## orthorhombic dimanganese boride (Fddd), (100) biaxial strain, ε = +3%
MACE-MPA-0 (machine-learned potential) results
energy relative to the unstrained cell: 21.27 meV/atom
mean in-plane stress, positive in tension: 12.22 GPa

## monoclinic Li4LuSc3Te8 (C2/m)
PET-OMat-S (machine-learned potential) results
formation energy: -1.18 eV/atom

## cubic uranium trisilicide (Pm-3m)
r²SCAN+rVV10 results
volume: 16.0 Å³/atom
expt.: volume 16.36 Å³/atom (diffraction)

## Zn4O3S (I-42m), +0.8% uniaxial strain along [110]
optB88-vdW results
mean electron effective mass: 0.15 m_e